SevenNet-0 (machine-learned potential) predicts that Ni2TeY2 (No. 187) ((0001)-plane biaxial strain: -1%) has a frequency of the lowest Γ-point optical mode (negative values denote imaginary frequencies) of 83.46 cm-1.

DFT (PBEsol) gives CsI5Li3Rb (No. 8) a longitudinal acoustic velocity (polycrystalline average) of 2.260 km/s, a transverse wave speed cT in a polycrystalline solid of 1.238 km/s and a Debye temperature from elastic constants of 124.2 K.

DFT (r2SCAN) gives Ag5Sn (No. 189) an a of 5.108 Å, a unit cell dimension c of 4.844 Å, a crystallographic density Dx of 9.984 g/cm^3, a mean nearest-neighbour (NN) spacing of 2.942 Å, a minimum first-shell coordination distance d_min of Ag of 2.935 Å and a longest Ag bond length in the first coordination shell of 2.977 Å.

DFT (r2SCAN) gives K2NaLiZn2Te4 (C222) a frequency of the highest optical mode at Γ in the computed cell of 340.8 cm-1 and a ΔH_mix relative to KLiZnTe2 (I-4m2) and KNaZnTe2 (I-4m2) of -0.601 meV per atom.

DFT (PBEsol) predicts that In3Pd3Pt3Sc2Zr (No. 44) ((100)-plane biaxial strain: -1%) has an electronic DOS in a window of about ±0.4 eV centered on the Fermi energy of 0.512 states/eV per atom, a total energy per atom referenced to zero strain of 2.604 meV per atom and a mean in-plane normal stress in the tension-positive convention of -2.496 GPa.

HISS gives CoInMn2 (No. 216) (remark: not the ground state; doubtful) an average volume per atom of 18 Å3/atom.

DFT (PBEsol) predicts that NiAs-type IrSn (pressurized to 6 GPa) has a frequency of the lowest Γ-point optical mode (negative values denote imaginary frequencies) of 114.3 cm-1.

DFT (PBEsol) gives La6PSbSe4 (No. 12) (using the La6AsPSe4 cell parameters) a frequency of the lowest Γ-point optical mode (negative values denote imaginary frequencies) of 79.50 cm-1.

DFT (r2SCAN) gives Cd3Se2Te (No. 156) ((0001)-plane biaxial strain: +3%) an average volume per atom of 32 Å3/atom.

DFT (LDA) predicts that AsCuLi2S4 (No. 121) has a Hill-averaged shear modulus GH of 17.13 GPa, a Hill-averaged Young's modulus of 46.30 GPa, an elastic modulus C11 of 75.56 GPa, an elastic modulus C12 of 53.78 GPa and an elastic modulus C13 of 37.62 GPa.

PBEsol+SOC gives B2FeMn (No. 38) ((001)-plane biaxial strain: +4.5%) a total magnetic moment per atom of 0.9 Bohr magnetons per atom. Experimentally, unstrained B2FeMn (alloy, Pnma) has a saturation moment per atom of 0.6816 μB (magnetometry).

DFT (PBEsol) gives Ca2Se4TeZn3 (No. 44) (remark: without LO-TO splitting) a top zone-centre optical mode of 272 cm-1.

MACE-MPA-0 (machine-learned potential) predicts that Ba3Lu2O7 (No. 139) ((110)-plane biaxial strain: +1%) has a total energy per atom referenced to zero strain of 1.483 meV per atom and a mean in-plane normal stress in the tension-positive convention of 1.353 GPa.

DFT (PBEsol) predicts that AgGe2LaRu2 (No. 99) (remark: doubtful) has a resistivity ρ at 300 K of 68 μΩ·cm.

TPSS gives Sr2AuSb (Fm-3m) a ΔHf of -0.9 eV atom⁻¹.

PET-OMAD-S (machine-learned potential) predicts that AgAuBaGeSn (No. 5) has a ΔHf of -0.5 eV atom⁻¹.